DFT results

DFT (r2SCAN) gives NbO₂ (#141) ([110] axis strained uniaxially by +0.5%) a lattice constant a of 4.016 Å, a lattice constant c of 8.802 Å, a density of 5.844 g/cm³, a mean distance to the nearest neighbour of 2.009 Å, a shortest distance from O to its first shell of neighbours of 2.009 Å and a longest distance from O to its first shell of neighbours of 2.151 Å. Measurements on unstrained NbO2 (I41/a) find a density of 5.9 g/cm³ (X-ray).
DFT (LDA) gives InSe₂Tl (#140) a lattice constant a of 7.558 Å, a lattice constant c of 6.925 Å, a density of 8.012 g/cm³, a mean distance to the nearest neighbour of 2.856 Å, a shortest distance from In to its first shell of neighbours of 3.233 Å and a longest distance from In to its first shell of neighbours of 3.779 Å. When it is measured, a = 8.064, c = 6.833 Å (diffraction) and the density is 7.18 g/cm³ (tetragonal, single crystal, 293 K).
PBE+U gives Al₆GdMg₄Zn₂ (#71) a lattice constant a of 5.909 Å, a lattice constant b of 9.014 Å and a lattice constant c of 9.675 Å.
DFT-PBEsol gives CaF₂Na₂O (#123) a lattice constant a of 4.647 Å, a lattice constant c of 4.555 Å, a density of 2.365 g/cm³, a mean distance to the nearest neighbour of 2.277 Å, a shortest distance from O to its first shell of neighbours of 2.277 Å and a longest distance from O to its first shell of neighbours of 2.323 Å.